Computed values

We ran DFT-r2SCAN on lithium boron nitride (C2/m) and found that its calculated E_g is 3.01 eV.
When Li2AuCl3 (P2/c) is calculated with DD-r2SCANH with spin-orbit coupling, the calculated E_g is 4.74 eV.
When BiAgSBr2 (Cmcm) is calculated with DFT-HSE06, the calculated E_g is 1.35 eV.
When TlKCs2F6 (Fm-3m) is calculated with DFT-HSE06, the calculated E_g is 5.85 eV.
We ran DFT-HSE06 on La2MnCrO6 (P-1) and found that its calculated E_g is 2.60 eV.
When Sn3Hf2O10 (C2/m) is calculated with DFT-HSE06, the calculated E_g is 4.93 eV.
When epsilon-gallium selenide is calculated with DFT-HSE06, the calculated E_g is 1.85 eV. As measured, it has a band gap of 2.0 eV (300 K).
We ran DFT-HSE06 on K3SbTe4 (I-43m) and found that its calculated E_g is 1.14 eV.
When LaZn2Al (Cmcm) is calculated with DFT-PBE, the calculated E_g is 0.00 eV.
When MoNaK2O3F3 (P4_2nm) is calculated with DFT-HSE06, the calculated E_g is 4.65 eV.
We ran DFT-r2SCAN on zinc thiogallate (P-42m) and found that its calculated E_g is 2.54 eV.
When Al2MgTe2Br2 (P3m1) is calculated with DFT-HSE06, the calculated E_g is 2.36 eV.
We ran DFT-HSE06 on Ge2Si7Cl (R-3m) and found that its calculated E_g is 1.08 eV.
We ran DFT-PBEsol on In3Zr5B (P6_3/mcm) and found that its calculated E_g is 0.00 eV.
When K3NbO6 (Imm2) is calculated with DFT-HSE06, the calculated E_g is 4.80 eV.
When half-Heusler IrZrSb is calculated with DFT-r2SCAN, the calculated E_g is 1.67 eV. As measured, IrZrSb (F-43m) has an optical gap of 1.9 eV (diffuse reflectance).